{"formula": "HgTe", "sg": "F-43m", "xc": "revPBE+D3(BJ)", "cell volume per atom [A^3/atom]": 34.8, "measured": "volume 33.50 Å³/atom (diffraction)"}